PBEsol+SOC predicts that the (110) surface of MnAl4 (I4/m) (4.4 Å film) has a magnetic moment per atom of 0.49 μ_B/atom.
PET-MAD-S 1.6 (machine-learned potential) predicts that V2W3Sn (Cmmm) has a K_0 of 215 GPa.
r2SCAN gives the LaPdGeN(100) surface (P4/nmm) (3.9 Å film) a work function of 2.80 eV.
AM05 gives VRuTe3 (R-3) (remark: doubtful: it includes the strain energy of another functional's geometry) a ΔH_mix relative to Ru2Te3 (R-3) and V2Te3 (R-3) of -16.22 meV atom⁻¹.
PBEsol predicts that the SrCaInN(001) surface (Cmcm) (14.8 Å film) has an E_surf of 0.64 J m-2.
HSE06 predicts that a Sn-for-Se substitution (next to 1 Ti and 2 Zr) in ZrTiSe4 (P2/m) (1 in 16) (remark: doubtful: it includes the strain energy of another functional's geometry) has an energy of substitution of 3.02 eV.
r2SCAN predicts that the (010) surface of TiTa2Mo (Immm) (9.2 Å film) has an average nearest-neighbor distance of 2.671 angstrom, a distance between the top and bottom atomic planes of the slab of 6.777 angstrom and a shortest nearest-neighbor distance of 2.621 angstrom.
r2SCAN predicts that In3Al5N8 (Cm) has a lattice parameter along the a axis of 12.01 angstrom, a lattice parameter b of 3.250 angstrom and a cell parameter along the c axis of 11.37 angstrom.
r2SCAN predicts that the La3In2(010) surface (Immm) (7.4 Å film) has an electronic DOS in a window of about ±0.2 eV centered on the Fermi energy of 1.071 states/eV per atom.
HSE12s predicts that L21 TaCo2Al has an electronic DOS in a window of about ±0.4 eV centered on the Fermi energy of 0.296 states/eV per atom, a spin polarisation near the Fermi level of -30.27 % and a largest single-site spin moment (m_max) of 1.754 μB. Experimentally, it has an ordered moment of 0.75 μB (for Co).
r2SCAN predicts that a neutral Sr vacancy (site 1 of 2) in Sr4RuGaO8 (Cmmm) (28-atom cell) (remark: not the ground state) has an average outward movement of the atoms coordinating the defect site of 0.109 angstrom and a maximum host-atom displacement of 0.211 angstrom.
r2SCAN+D3(BJ) predicts that Ca2RuAlO6 (Fm-3m) (remark: not the ground state) has a largest single-site spin moment (m_max) of 1.705 μB.